{"compound": "Ga5N4P", "space_group": "#119", "system": "under biaxial strain of +0.5% in the (001) plane", "method": "r2SCAN", "lattice parameter a [angstrom]": 3.351, "unit-cell edge length c [angstrom]": 23.11, "volumetric mass density [g cm⁻³]": 5.573, "nearest-neighbor distance averaged over all atoms [angstrom]": 2.013, "minimum first-shell distance around P [angstrom]": 2.255, "maximum first-shell P–neighbour separation r_max [angstrom]": 2.255}
{"compound": "La2Pd2Sn", "space_group": "#127", "method": "r2SCAN", "electronic density of states near the Fermi level (within about 0.2 eV) [states/eV per atom]": 0.529}
{"compound": "C6H3F3", "space_group": "#15", "method": "HSE06+D3", "remark": "doubtful", "harmonic average of the effective mass of holes over crystal directions [mₑ]": 5.809}
{"compound": "PtSn4", "space_group": "#68", "system": "uniaxial [100] strain of +0.5%", "experimental value": "unstrained PtSn4 (Ccce): volume 23.39 Å³/atom (diffraction)", "method": "PBEsol", "volume [Å^3/atom]": 23.5}
{"compound": "Cd4Sb2Te", "space_group": "#139", "method": "PET-OMAD-S (machine-learned potential)", "minimum optical phonon frequency ω_min at the Γ point (imaginary modes negative) [cm^-1]": -47.18}
{"compound": "Bi4SnS4", "space_group": "#12", "method": "PET-OMat-S (machine-learned potential)", "minimum optical phonon frequency ω_min at the Γ point (imaginary modes negative) [cm^-1]": -48.03}
{"compound": "YWN3", "space_group": "#26", "method": "r2SCAN", "median of the optical transition energies [eV]": 5.591}
{"compound": "lithium chromite", "space_group": "#12", "system": "under biaxial strain of +1.5% in the (001) plane", "experimental value": "unstrained LiCrO2 (R-3m): volume 8.76 Å³/atom (diffraction)", "method": "MACE-MPA-0 (machine-learned potential)", "remark": "doubtful", "volume [Å^3/atom]": 9.4}
{"compound": "YAlSi2", "space_group": "#164", "method": "RPA@r2SCAN", "remark": "doubtful: it includes the strain energy of another functional's geometry", "formation energy from the elements [eV/atom]": -0.47}
{"compound": "Pb3SeTe2", "space_group": "I4/mmm", "method": "SevenNet-0 (machine-learned potential)", "volume [Å^3/atom]": 33.7}
{"compound": "Ag3NO3Se", "space_group": "#161", "system": "uniaxially strained by +1.5% along [1-100], zero transverse strain", "method": "HSE06", "computed band-gap energy [eV]": 1.83}
{"compound": "PbSb2S4", "space_group": "#166", "method": "rev-vdW-DF2", "elastic stiffness constant C13 [GPa]": 23.12, "elastic stiffness constant C33 [GPa]": 44.01, "elastic stiffness constant C44 [GPa]": 26.32, "Poisson's ratio (Voigt–Reuss–Hill average)": 0.238}
{"compound": "AgAu3Bi4O8", "space_group": "R-3m", "method": "r2SCAN", "volume [Å^3/atom]": 18.4}
{"compound": "potassium ytterbium selenide", "space_group": "#194", "method": "PBEsol", "lattice parameter a [angstrom]": 4.074, "unit-cell edge length c [angstrom]": 15.15, "volumetric mass density [g cm⁻³]": 5.643, "nearest-neighbor distance averaged over all atoms [angstrom]": 2.922}
{"compound": "φ-AgIn2", "space_group": "#140", "system": "uniaxially strained by +1.5% along [001], zero transverse strain", "method": "SCAN+rVV10", "electronic density of states near the Fermi level (within about 0.2 eV) [states/eV per atom]": 0.380}
{"compound": "Fe7Mn", "space_group": "Pmmm", "method": "LDA", "electronic density of states near the Fermi level (within about 0.2 eV) [states/eV per atom]": 1.210, "near-EF spin polarization [%]": 48.21, "largest local spin magnetic moment μ_spin [μB]": 2.197}